formula & space group & case & theory & cell volume per atom [Å³/atom] & experiment \\
\hline
HfMoGa & P4/nmm & - & PET-OMat-S (machine-learned potential) & 17.6 & - \\
Ba3InN3 & P63/m & - & LDA & 22.8 & - \\
Nb1 Ru6 Si4 W1 & I4/mmm, tetragonal & P = 4 GPa & rev-vdW-DF2 & 13.3 & - \\
Al1 Au4 Sc1 & F$\bar{4}$3m, cubic & - & GGA-PBEsol & 18.5 & - \\
chalcopyrite magnesium germanium arsenide & - & - & HISS & 24.3 & - \\
Al1 Nb1 Ru3 Ti1 & Amm2, orthorhombic & - & HSE & 14.4 & - \\
ordered Sr$_{0.5}$Ca$_{0.5}$RuSi & P4mm, tetragonal & - & GGA-PBEsol & 21.0 & - \\
B2 Ir3 Sc1 & P6/mmm, hexagonal & - & GGA-PBEsol & 12.7 & - \\
Al2 B1 & P$\bar{3}$m1, trigonal & - & BEEF-vdW & 14.1 & - \\
Cu3 Hf2 Rh1 & P4mm, tetragonal & - & MACE-MPA-0 (machine-learned potential) & 15.5 & - \\
Hf2 O7 Pb2 Sr1 & I4/mmm, tetragonal & - & PET-MAD-S 1.6 (machine-learned potential) & 14.8 & - \\
Cu1 Ge2 P3 & Imm2, orthorhombic & - & GGA-PBEsol & 19.0 & - \\
Al2 In1 N3 & P3m1, trigonal & under uniaxial strain of -2% in the [0001] direction & r²SCAN-L & 11.9 & - \\
ordered In$_{0.25}$Ga$_{0.5}$Al$_{0.25}$P & P$\bar{4}$2m, tetragonal & (001) plane strained biaxially by +0.5% & MS2 & 21.9 & - \\
B2 MgLa & Pm$\bar{3}$m, cubic & - & r²SCAN+D3(BJ) & 30.6 & volume 31.29 Å³/atom (diffraction) \\
Cu1 Ga1 Y2 & Fm$\bar{3}$m, cubic & - & HSE & 22.3 & - \\